Simulation summary

Calculations on GaInSe<sub>2</sub> [P4/mmm, No. 123] with MS2 yield a density of states N(E) averaged over approximately E<sub>F</sub> ± 0.4 eV of 0.379 states/eV per atom.
Calculations on C<sub>3</sub>HfNb<sub>2</sub>Ta [R3m, No. 160] with PBEsol yield a density of states N(E) averaged over approximately E<sub>F</sub> ± 0.4 eV of 0.437 states/eV per atom.
With RPBE, we obtain for bismuth incorporated on the hafnium sublattice (Bi<sub>Hf</sub>) in HfN<sub>4</sub>Ti<sub>3</sub> [R-3m, No. 166] (1 in 4) a density of states N(E) averaged over approximately E<sub>F</sub> ± 0.4 eV of 0.389 states/eV per atom.
Calculations on Ge<sub>2</sub>SiSn [Cm, No. 8] with PBE yield a density of states N(E) averaged over approximately E<sub>F</sub> ± 0.4 eV of 0.086 states/eV per atom and a ΔH<sub>mix</sub> relative to SnSi<sub>3</sub> (R3m) and SnGe<sub>3</sub> (R3m) of 9.399 meV atom⁻¹.
With BLYP, we obtain for GeMo<sub>2</sub>Si<sub>7</sub>W<sub>2</sub> [Pm, No. 6] a density of states N(E) averaged over approximately E<sub>F</sub> ± 0.4 eV of 0.134 states/eV per atom.
Calculations on the neutral tantalum vacancy (V<sub>Ta</sub>) (site 1 of 4) in C<sub>8</sub>NbTa<sub>7</sub> [C2/m, No. 12] (32-atom cell) with PBEsol yield a density of states N(E) averaged over approximately E<sub>F</sub> ± 0.4 eV of 0.302 states/eV per atom.
Calculations on iron incorporated on the cobalt sublattice (Fe<sub>Co</sub>) in CoCuSi<sub>4</sub> [R-3m, No. 166] (1 in 4) with PBEsol yield a density of states N(E) averaged over approximately E<sub>F</sub> ± 0.4 eV of 0.291 states/eV per atom.
Calculations on MoCoSi [F-43m] with PBE (remark: doubtful) yield a density of states N(E) averaged over approximately E<sub>F</sub> ± 0.4 eV of 1.026 states/eV per atom and a spin polarization around the Fermi energy of 36.66 %.
With PBEsol, we obtain for PdPtSi [P-62m, No. 189] (remark: doubtful) a density of states N(E) averaged over approximately E<sub>F</sub> ± 0.4 eV of 0.189 states/eV per atom.
With PBE, we obtain for zirconium incorporated on the tantalum sublattice (Zr<sub>Ta</sub>) in C<sub>2</sub>TaTi [P4/mmm, No. 123] (1 in 8) (remark: doubtful) a density of states N(E) averaged over approximately E<sub>F</sub> ± 0.4 eV of 0.277 states/eV per atom.
Calculations on HfO<sub>6</sub>RuSr<sub>2</sub> [I4/m, No. 87] with PBEsol yield a density of states N(E) averaged over approximately E<sub>F</sub> ± 0.4 eV of 0.298 states/eV per atom, a spin polarization around the Fermi energy of -62.60 % and a maximum local spin moment of 1.054 μB.
With PBE, we obtain for oxygen incorporated on the nitrogen sublattice (O<sub>N</sub>) (site 2 of 3) in HfN<sub>5</sub>Zr<sub>4</sub> [C2/m, No. 12] (1 in 15) a density of states N(E) averaged over approximately E<sub>F</sub> ± 0.4 eV of 0.319 states/eV per atom.
Calculations on zinc incorporated on the cobalt sublattice (Zn<sub>Co</sub>) (6-fold site) in CaCu5-type Co<sub>5</sub>Y (10% Zn) with r2SCAN yield a density of states N(E) averaged over approximately E<sub>F</sub> ± 0.4 eV of 0.893 states/eV per atom, a spin polarization around the Fermi energy of -61.83 %, a total spin moment m<sub>s</sub> of the cell of 13.65 μB and a maximum local spin moment of 1.868 μB.
With MS2, we obtain for CGeSi<sub>2</sub> [P3m1, No. 156] a density of states N(E) averaged over approximately E<sub>F</sub> ± 0.4 eV of 0.086 states/eV per atom.
Calculations on LaMn<sub>2</sub>Si<sub>2</sub> [I4/mmm, No. 139] with PBE yield a density of states N(E) averaged over approximately E<sub>F</sub> ± 0.4 eV of 0.689 states/eV per atom, a spin polarization around the Fermi energy of -22.69 % and a maximum local spin moment of 1.861 μB. Experiment gives LaMn2Si2 (I4/mmm) an ordered moment of 2.4 μB (for Mn, 2 K, neutron diffraction).
With AM05, we obtain for the neutral aluminum vacancy (V<sub>Al</sub>) in AlBaCdSi<sub>2</sub> [P3m1, No. 156] (30-atom cell) a density of states N(E) averaged over approximately E<sub>F</sub> ± 0.4 eV of 0.363 states/eV per atom.
With rev-vdW-DF2, we obtain for LaRu2Si2 [I4/mmm] a density of states N(E) averaged over approximately E<sub>F</sub> ± 0.4 eV of 0.470 states/eV per atom.
With r2SCAN, we obtain for BiN<sub>2</sub>STa [P-6m2, No. 187] a density of states N(E) averaged over approximately E<sub>F</sub> ± 0.4 eV of 0.124 states/eV per atom.
Calculations on the neutral zirconium vacancy (V<sub>Zr</sub>) (site 1 of 2) in C<sub>2</sub>Ca<sub>3</sub>Sn<sub>2</sub>Zr<sub>3</sub> [P-4m2, No. 115] (30-atom cell) with PBE yield a density of states N(E) averaged over approximately E<sub>F</sub> ± 0.4 eV of 0.305 states/eV per atom.
Calculations on a neutral carbon interstitial (C<sub>i</sub>) in Ga<sub>2</sub>Li<sub>3</sub> [R-3m, No. 166] (35-atom cell) with r2SCAN yield a density of states N(E) averaged over approximately E<sub>F</sub> ± 0.4 eV of 0.195 states/eV per atom.
Calculations on selenium incorporated on the sulfur sublattice (Se<sub>S</sub>) in linnaeite (tricobalt tetrasulfide) (12.5% Se) with r2SCAN yield a density of states N(E) averaged over approximately E<sub>F</sub> ± 0.4 eV of 0.642 states/eV per atom.
With AM05, we obtain for nitrogen incorporated on the hydrogen sublattice (N<sub>H</sub>) in AcH<sub>2</sub> (actinium dihydride) [Fm-3m, No. 225] (1 in 32) a density of states N(E) averaged over approximately E<sub>F</sub> ± 0.4 eV of 0.298 states/eV per atom.
Calculations on Mn substituting for Ni (site 1 of 2) in CoNi3Si8 [Pmmm] (1 in 6) with PBE yield a density of states N(E) averaged over approximately E<sub>F</sub> ± 0.4 eV of 0.280 states/eV per atom.
With PBEsol, we obtain for the neutral tantalum vacancy (V<sub>Ta</sub>) in C<sub>5</sub>Ta<sub>4</sub>Zr [I4/m, No. 87] (30-atom cell) a density of states N(E) averaged over approximately E<sub>F</sub> ± 0.4 eV of 0.255 states/eV per atom.